15R-SiC by r²SCAN → calculated band gap 2.3 eV; vs measured: band gap = 2.99 eV (15-layer polytype, optical)